DFT results

1. antimony telluride, neutral point defect Sb_Te (3-fold site) in a sheet, in-plane biaxial strain ε = -2%, 45-atom cell, Sb-rich limit: PET-OMat-S+D3(BJ) (machine-learned potential) defect formation energy 0.58 eV
2. aluminum tantalate (I4₁md): PBE calculated E_gap 2.67 eV
3. NaLiMgC₂O₆ (R3): PBE enthalpy of formation -1.95 eV per atom
4. ordered Hf₀.₅Ti₀.₅O₂(010) surface (P2₁/m), slab thickness = 7.3 Å: PBEsol electron affinity (EA) 3.97 eV
5. Hf2Zr2CN3 (R-3m), neutral N vacancy (next to 6 Zr), 32-atom cell: optB88-vdW density of states within about 0.4 eV of the Fermi energy 0.280 states/eV per atom
6. Al4P3Sb (R3m), (11-20) surface, 4.0 Å film: PBEsol electron affinity (EA) 3.82 eV
7. ZrSn₂GeSi₂N₈ (Pm): PET-OMat-S (machine-learned potential) Hill shear modulus 47.88 GPa, Hill Young's modulus E_H 127.8 GPa, frequency of the highest optical mode at Γ in the computed cell 929.4 cm-1
8. ordered FeNiTlTe₀.₅S₁.₅ (C2): LDA (remark: not the ground state; doubtful: it includes the strain energy of another functional's geometry) enthalpy of formation -0.37 eV per atom
9. nonacobalt octasulfide (I4/mmm): PBEsol density of states within about 0.4 eV of the Fermi energy 0.398 states/eV per atom
10. platinum ditelluride, point defect In_Pt in a sheet, with 14.3% indium: PBE (remark: doubtful) M_tot per cell 0.228 μB, maximum local spin moment 0.008 μB
11. Ba₄BiAs (Cmcm): MACE-MPA-0 (machine-learned potential) enthalpy of formation -0.78 eV per atom
12. ordered In₀.₂₅Ga₀.₇₅N (P3m1): PBE calculated largest eigenvalue gap in the neighborhood of the Fermi level 0.524 eV, calculated gap between the highest occupied and lowest unoccupied levels 0.524 eV; vs measured: In0.25Ga0.75N (alloy, P63mc): band gap 2.55 eV (film, 105 nm, 295 K, optical transmission)
13. Mg₅ZnO₆(100) surface (C2/m), slab thickness = 6.4 Å: PBEsol ionization energy 5.20 eV
14. SnSSe (P3m1), point defect Sb_Se, (0001)-oriented, in-plane biaxial strain of -1.2%, 1 of 9 sites doped: PBE+D3(BJ) substitutional energy 1.68 eV
15. ordered In₀.₇₅Ga₀.₂₅P (P-43m): PET-MAD-S 1.6+D3(BJ) (machine-learned potential) isotropic aggregate V_S 2.754 km/s, Debye temperature from elastic wave velocities 317.2 K
16. ordered W₀.₅Mo₀.₅SSe (Pm): PET-OMAD-S+D3(BJ) (machine-learned potential) lowest zone-center optical phonon frequency (negative if imaginary) 31.21 cm-1